Simulation summary

Formula & Space group & Case & Method & Remark & Result & expt. \\
\hline
Ba$_2$TeS$_4$ & No. 11 & - & rMGGAC & - & theoretical widest DOS gap near the Fermi level E$_F$ 2.134 eV; theoretical energy separation between the highest filled and lowest empty states 2.134 eV & - \\
HgCs$_2$I$_4$ & No. 4 & Se dopant on an I site (site 3 of 4), site fraction 1/16 & r²SCAN & - & theoretical widest DOS gap near the Fermi level E$_F$ 1.320 eV; theoretical energy separation between the highest filled and lowest empty states 0.700 eV & - \\
ZnHgC$_4$N$_4$Se$_4$ & No. 82 & - & HSE06 & doubtful: it relaxed to a cell whose proportions differ from the given one's by over 8% & theoretical widest DOS gap near the Fermi level E$_F$ 3.553 eV; theoretical energy separation between the highest filled and lowest empty states 3.553 eV & - \\
wurtzite-stannite ZnCu$_2$GeS$_4$ & No. 31 & W dopant on a Ge site, site fraction 1/4 & HSE06 & - & theoretical widest DOS gap near the Fermi level E$_F$ 1.329 eV; theoretical energy separation between the highest filled and lowest empty states 1.329 eV; net spin magnetisation per cell 2 Bohr magnetons; maximum atom-resolved spin moment 1.162 Bohr magnetons & undoped ZnCu2GeS4 (wurtz-stannite, Pmn21): band gap 2.25 eV (direct) \\
CdAs$_2$ & No. 98 & Pd dopant on an As site, dopant: Pd, 6.25% & r2SCAN+D3(BJ) & - & theoretical widest DOS gap near the Fermi level E$_F$ 0.500 eV; theoretical energy separation between the highest filled and lowest empty states 0.000 eV & undoped CdAs2 (I4122): band gap 1.0 eV (approximate value, crystalline) \\
Cu$_3$K$_2$Se$_4$O$_{12}$ & No. 2 & P dopant on an O site (site 5 of 6), site fraction 1/24 & HISS & doubtful & theoretical widest DOS gap near the Fermi level E$_F$ 2.419 eV & - \\
Zn$_2$HgPbTe$_4$ & No. 25 & neutral Zn vacancy, 32-atom supercell & HSE06 & - & theoretical widest DOS gap near the Fermi level E$_F$ 1.152 eV & - \\
AlGa$_2$InAs$_4$ & No. 25 & neutral antisite As on the In sublattice, 32-atom supercell & DD-r2SCANH & - & theoretical widest DOS gap near the Fermi level E$_F$ 0.589 eV; theoretical energy separation between the highest filled and lowest empty states 0.589 eV & - \\
Si$_7$C$_2$Ge$_5$ & No. 5 & Ga dopant on a Si site (site 2 of 4), dopant: Ga, 3.57% & HSE06 & - & theoretical widest DOS gap near the Fermi level E$_F$ 0.897 eV; theoretical energy separation between the highest filled and lowest empty states 0.000 eV & - \\
AlSr$_3$O$_4$F & No. 140 & Cd dopant on an Al site, site fraction 1/4 & HSE06 & - & theoretical widest DOS gap near the Fermi level E$_F$ 4.027 eV; theoretical energy separation between the highest filled and lowest empty states 1.049 eV; net spin magnetisation per cell 1 Bohr magnetons; maximum atom-resolved spin moment 0.236 Bohr magnetons & - \\
InSc$_2$N$_3$ & No. 47 & neutral antisite Sc on the In sublattice, 48-atom supercell & HSE06 & - & theoretical widest DOS gap near the Fermi level E$_F$ 1.851 eV; theoretical energy separation between the highest filled and lowest empty states 1.851 eV & - \\
Sc$_3$NO$_3$ & No. 11 & - & HSE06 & - & theoretical widest DOS gap near the Fermi level E$_F$ 2.450 eV; theoretical energy separation between the highest filled and lowest empty states 2.450 eV & - \\
Hg2NBr & P63/mmc & - & r²SCAN & - & theoretical widest DOS gap near the Fermi level E$_F$ 1.267 eV; theoretical energy separation between the highest filled and lowest empty states 1.267 eV & - \\
HfZn$_2$O$_4$ & No. 55 & Ta dopant on a Hf site, site fraction 1/4 & LDA & doubtful: the moment doesn't fit the electron count, so bands are partly filled on this k-mesh & theoretical widest DOS gap near the Fermi level E$_F$ 2.663 eV; theoretical energy separation between the highest filled and lowest empty states 0.000 eV & - \\
Mo$_3$Ni$_2$O$_8$ & No. 186 & - & r2SCAN-L & - & theoretical widest DOS gap near the Fermi level E$_F$ 0.794 eV; theoretical energy separation between the highest filled and lowest empty states 0.794 eV & band gap 1.7 eV (polar hexagonal A2Mo3O8 (kamiokite type), single crystal, optical transmittance) \\
Sr4HfO6 & R-3c & neutral Sr vacancy (8-fold site), 44-atom cell & HISS & - & theoretical widest DOS gap near the Fermi level E$_F$ 3.911 eV; theoretical energy separation between the highest filled and lowest empty states 1.714 eV; net spin magnetisation per cell 2 Bohr magnetons; maximum atom-resolved spin moment 0.788 Bohr magnetons & - \\